| Compound | Symmetry | Theory | Mean atomic volume [Å3/atom] | experiment |
|---|---|---|---|---|
| 1T-TiS2 | P-3m1 | r2SCAN+rVV10 | 19.3 | volume 19.14 Å³/atom (diffraction) |
| Ge5SeS4 | #12 | r2SCAN | 20.2 | - |
| KSrPuF6 | #163 | r2SCAN | 19.6 | - |
| WCl6 | P-3m1 | r2SCAN+rVV10 | 25.2 | WCl6 (R-3): volume 25.50 Å³/atom (diffraction) |
| Ag3(SeO4)F | #215 | r2SCAN | 14.8 | - |
| GeNb3S6 | #193 | r2SCAN | 19.8 | volume 19.47 Å³/atom (diffraction) |
| RhSbP | #14 | r2SCAN | 18.5 | - |
| copper(II) fluorosulfate | #2 | r2SCAN+rVV10 | 12.7 | - |
| cobalt phosphoselenide | #61 | r2SCAN | 14.7 | - |
| magnesium tetraboride | #62 | r2SCAN | 8.9 | volume 9.04 Å³/atom (diffraction) |
| YSc(BO3)2 | #148 | r2SCAN | 10.9 | - |
| Ag2CrS2F | P-3m1 | r2SCAN | 16.4 | - |